Calculated properties

r²SCAN predicts that spinel magnesium thioaluminate has a mean atomic volume of 18.9 A^3/atom. Experiment gives MgAl2S4 (Pnma) a volume of 19.10 Å³/atom (diffraction).
r²SCAN gives Ag2Ba3Li5 [#127] a mean atomic volume of 31.4 A^3/atom.
r2SCANh gives ZnBeO2 [Pna21] a mean atomic volume of 8.9 A^3/atom.
r²SCAN predicts that SnBeAg2S4 [#121] has a mean atomic volume of 21.2 A^3/atom.